Computed values

formula & symmetry & system & functional & result & experimental value \\
\hline
Be2Hg2ZnS5 & I-4m2 & -1.2% uniaxial strain along [110] & DFT-r2SCAN & lattice constant a 3.715 Å; lattice constant c 28.27 Å; density 5.490 g/cm³; mean distance to the nearest neighbour 2.281 Å; shortest distance from Hg to its first shell of neighbours 2.537 Å; longest distance from Hg to its first shell of neighbours 2.539 Å & - \\
CrB4 & Immm & -0.8% uniaxial strain along [100] & DFT-r2SCAN & lattice constant a 2.826 Å; lattice constant b 4.739 Å; lattice constant c 5.465 Å; density 4.322 g/cm³; mean distance to the nearest neighbour 1.795 Å; shortest distance from B to its first shell of neighbours 1.722 Å & CrB4 (Immm): a = 2.866, b = 4.744, c = 5.477 Å (diffraction, on the paper's own axes); unstrained CrB4 (orthorhombic, Pnnm): density 4.25 g/cm³ \\
Al4N2PSb & Pm & uniaxial strain ε = +0.5% along [001] & DFT-PBEsol & lattice constant a 5.801 Å; lattice constant b 3.516 Å; lattice constant c 6.332 Å; density 3.712 g/cm³; mean distance to the nearest neighbour 2.065 Å; shortest distance from Sb to its first shell of neighbours 2.582 Å & - \\
AgInSr & Imm2 & -2.25% equibiaxial strain in (001) & DFT-r2SCAN & lattice constant a 4.864 Å; lattice constant b 7.816 Å; lattice constant c 8.513 Å; density 6.369 g/cm³; mean distance to the nearest neighbour 3.029 Å; shortest distance from Ag to its first shell of neighbours 2.845 Å & AgInSr (Imm2): a = 4.959, b = 7.947, c = 8.519 Å (X-ray diffraction, on the paper's own axes) \\